{"formula": "YAg2Al", "sg": "P63/mmc", "case": "on the lattice of YPd2Al", "xc": "DFT-r2SCAN", "phonon-limited basal-plane resistivity at room temperature [μΩ·cm]": 15.29, "phonon-limited electrical resistivity ρc at room temperature [μΩ·cm]": 42.12, "λep": 0.431, "electronic mean free path at room temperature [nm]": 6.568}
{"formula": "Ti2TaAl5", "sg": "Pmmm", "xc": "SCAN", "mean density of states in a window of roughly ±0.2 eV centred on EF [states/eV per atom]": 0.372}
{"formula": "BaRuNiO6", "sg": "P312", "xc": "DFT-HSE06", "calculated Eg (direct) [eV]": 1.545}
{"formula": "VCrNbC3", "sg": "C2", "xc": "DFT-PBEsol", "a-axis length [Å]": 5.208, "b lattice parameter [Å]": 8.891, "cell length c [Å]": 2.999, "mass density [g/cm3]": 6.785, "average nearest-neighbor distance [Å]": 2.069, "average distance between Cr and its 6 nearest neighbours [Å]": 2.093}
{"formula": "Au2SiSb", "sg": "R3m", "xc": "DFT-HSE06", "ΔEf [eV per atom]": 0.18}
{"formula": "wurtzite BN", "case": "(11-20) in-plane biaxial strain of +1%", "xc": "DFT-r2SCAN", "average volume per atom [Å3/atom]": 6.0, "observed": "unstrained BN (F-43m): volume 5.91 Å³/atom (diffraction)"}
{"formula": "K4Ta3NbO12", "sg": "Im-3m", "xc": "SevenNet-0 (machine-learned potential)", "bulk modulus B [GPa]": 178}
{"formula": "AlB2-type CaSi2", "sg": "P6/mmm", "xc": "M06-SX", "calculated electronic band gap [eV]": 0.00, "observed": "CaSi2 (6-layer polytype, R-3m): band gap 0 eV (metallic, no gap)"}
{"formula": "LiHfRhPb", "sg": "F-43m", "xc": "RPA@r²SCAN", "ΔEf [eV per atom]": -0.52}
{"formula": "Sb2SiO5", "sg": "Cmc2_1", "xc": "DFT-HSE06", "remark": "doubtful: it relaxed to a cell whose proportions differ from the given one's by over 8%", "average volume per atom [Å3/atom]": 13.9}
{"formula": "BaScAgTeSe2", "sg": "Cmc2_1", "xc": "SG4", "ΔEf [eV per atom]": -1.33}
{"formula": "Al4NPAs2", "sg": "P-42m", "case": "(001) in-plane biaxial strain of -1%", "xc": "PET-MAD-S 1.6 (machine-learned potential)", "strain energy [meV atom⁻¹]": 1.779, "mean in-plane stress σ∥ (positive = tensile) [GPa]": -1.564}
{"formula": "KAlC2O6", "sg": "R-3", "xc": "DFT-PBEsol", "G_VRH [GPa]": 37.44, "polycrystalline Young's modulus (Hill) [GPa]": 94.19, "C11 [GPa]": 195.0, "C12 [GPa]": 36.79, "C13 [GPa]": 37.75}
{"formula": "AuNiO2", "sg": "P63/mmc", "case": "on the lattice of AuRhO2", "xc": "HSE12s", "calculated electronic band gap [eV]": 0.00}
{"formula": "Si3C", "sg": "P-3m1", "xc": "CHGNet 0.3.0 (machine-learned potential)", "remark": "doubtful: it relaxed to a cell whose proportions differ from the given one's by over 8%", "average volume per atom [Å3/atom]": 13.9}
{"formula": "Au3Zn2Al", "sg": "Cmmm", "case": "at 5 GPa", "xc": "DFT-PBEsol", "remark": "without LO-TO splitting", "highest optical phonon frequency at Γ [cm-1]": 274}
{"formula": "NaCl-type SrS", "xc": "DFT-r2SCAN", "bulk modulus B [GPa]": 52, "observed": "bulk modulus 58 GPa"}
{"formula": "Zn6TiO8", "sg": "Fm-3m", "xc": "B1WC", "calculated Eg (direct) [eV]": 2.951}
{"formula": "NdInOSe2", "sg": "P4/nmm", "xc": "DFT-HSE06", "average volume per atom [Å3/atom]": 22.2}
{"formula": "Cu2ZnSnS2Te2", "sg": "Fmm2", "case": "at 4 GPa", "xc": "DFT-PBEsol", "remark": "without LO-TO splitting", "highest optical phonon frequency at Γ [cm-1]": 313}
{"formula": "RuPdAs", "sg": "F-43m", "xc": "DFT-PBEsol", "remark": "without LO-TO splitting", "highest optical phonon frequency at Γ [cm-1]": 247}
{"formula": "Ag4C2S5O", "sg": "P1", "xc": "DFT-PBEsol", "average electron effective mass [mₑ]": 0.63}
{"formula": "BSi2As", "sg": "I-42d", "case": "-1.5% biaxial strain in the (001) plane", "xc": "DFT-HSE06", "calculated Eg (direct) [eV]": 0.645, "strain energy [meV atom⁻¹]": 5.663, "mean in-plane stress σ∥ (positive = tensile) [GPa]": -3.804}
{"formula": "BeTe", "sg": "F-43m", "case": "+1.12% shear deformation between [110] and [001]", "xc": "DFT-r2SCAN", "calculated electronic band gap [eV]": 2.33, "observed": "unstrained BeTe (F-43m): band gap 2.8 eV (indirect)"}